Calculated properties

At the sX-LDA level, a neutral B vacancy defect in cubic Rh3HfB (Pm-3m) (35 atoms per supercell) (remark: doubtful: the moment doesn't fit the electron count, so bands are partly filled on this k-mesh) shows a calculated energy gap between occupied and unoccupied states of 0.000 eV, a net μ_spin per cell of 3.238 Bohr magnetons and a highest spin magnetic moment among all atomic sites of 0.388 Bohr magnetons. At the DFT-HSE06 level, tetragonal BiGaPt2Zr2 (I-42d) (remark: doubtful: it includes the strain energy of another functional's geometry) shows an enthalpy of formation of -1.08 eV per atom. According to DFT-HSE06, Nb substituting for Sn in trigonal Sn2MnBa3O9 (P-3m1) (site fraction 1/4) (remark: doubtful: it includes the strain energy of another functional's geometry) has a substitution energy of -4.91 eV. According to optB88-vdW, rhombohedral BiFeO3 (R3c) has a highest spin magnetic moment among all atomic sites of 3.621 Bohr magnetons. In experiments on it, the ordered moment is 4.11 μB (rhombohedrally distorted perovskite, single crystal, for Fe). According to DFT-r2SCAN, the (100) face of orthorhombic Cu5Rh (Cmmm) (t_film = 3.7 Å) has a WF of 4.81 eV. According to DFT (LDA), CaLa2CSn (P2/m) has a density of states N(E) averaged over approximately EF ± 0.4 eV of 0.361 states/eV per atom. According to DFT-HSE06, a neutral Rb vacancy in RbTlZn2Sb2 (P-3m1) (24-atom cell) has a calculated largest energy gap near the Fermi level of 1.023 eV and a calculated energy gap between occupied and unoccupied states of 0.000 eV. According to DFT (LDA), the (010) face of orthorhombic IrWO4 (Cmmm) (t_film = 10.0 Å) has an E_surf of 1.47 J/m². At the MACE-MPA-0 (machine-learned potential) level, a neutral Al vacancy (next to 8 Al and 4 Cu) in TaCuAl6 (P4/mmm) (32-atom cell, from the pure elements) shows an energy of formation of -0.06 eV. According to DFT-r2SCAN, a neutral Sc vacancy defect in orthorhombic BiWSc2O8 (Cmmm) (24-atom host supercell, chemical potentials taken from the elemental phases) has an energy of formation of 13.25 eV. According to optB88-vdW, orthorhombic Pt2Ca2Ge (Fdd2) has a density of states N(E) averaged over approximately EF ± 0.2 eV of 0.407 states/eV per atom. According to optB88-vdW, the (110) face of orthorhombic Hg2SeTe (Pmn21) (t_film = 8.0 Å) (remark: doubtful: it includes the strain energy of another functional's geometry) has an E_surf of 0.48 J/m². At the DFT (LDA) level, a neutral Ru vacancy defect (next to 6 Al and 3 U) in hexagonal AlRuU (P-62m) (27 atoms per supercell) shows a density of states N(E) averaged over approximately EF ± 0.4 eV of 2.012 states/eV per atom, a spin polarization ratio near the Fermi energy of 38.97 %, a net μ_spin per cell of 11.02 Bohr magnetons and a highest spin magnetic moment among all atomic sites of 1.169 Bohr magnetons. According to MACE-MPA-0 (machine-learned potential), the (100) surface of Ga3Al2P5 (Imm2) (7.7 Å film) has an E_surf of 0.75 J/m². At the DFT-HSE06 level, the (100) face of tetragonal Ir2TaScCa (I-4m2) (t_film = 4.3 Å) shows a calculated Eg of 0.00 eV. According to DFT-HSE06, triclinic Pt4Ni3Co (P1) (remark: doubtful: it includes the strain energy of another functional's geometry) has an enthalpy of formation of -0.33 eV per atom.